the tungsten rhenium oxide WReO6 (No. 103) (at 2.5 GPa) was studied in PBEsol, where its volume equals 13.4 A^3/atom.
the tungsten ruthenium nitride WRuN2 (No. 156) was studied in PBE, where its volume equals 11.5 A^3/atom.
NaYAsBr (R3m) (+1% biaxial strain in the (0001) plane) was studied in PBE, where its volume equals 28.4 A^3/atom.
La2 S1 Se2 (No. 187) (-1.2% biaxial strain in the (10-10) plane) was studied in PBE, where its volume equals 34.7 A^3/atom.
Within PBE+D3(BJ), ordered W0.5Mo0.5S1.5Se0.5 (No. 156) (at 3 GPa) is found to have a volume of 17.1 A^3/atom.
the hafnium tungsten vanadium oxide Hf2WVO8 (No. 65) (+2% biaxial strain in the (100) plane) was studied in r²SCAN, where its volume equals 12.3 A^3/atom.
Within PBE, the Mn-Fe-Ni compound Mn4FeNi5 (No. 123) is found to have a volume of 12.3 A^3/atom.
Within PET-OMAD-S (machine-learned potential), O6 Sb2 W1 (No. 41) is found to have a volume of 13.5 A^3/atom. Experiment gives O6 Sb2 W1 (P-1) a volume of 14.04 Å³/atom (295 K, diffraction).
ordered Ba0.5Ca0.5TiO3 (No. 123) was studied in BLYP, where its volume equals 12.8 A^3/atom.
C54 TiSi2 (No. 70) was studied in r²SCAN, where its volume equals 14.0 A^3/atom. In the lab, it shows a volume of 14.14 Å³/atom (diffraction).
Within RPBE, the Co-Ta compound CoTa2 (No. 225) is found to have a volume of 17.7 A^3/atom. As measured, CoTa2 (I4/mcm) has a volume of 15.49 Å³/atom (diffraction).
Within PBE, the chromium iron cobalt boride Cr3FeCo3B7 (No. 63) is found to have a volume of 8.3 A^3/atom.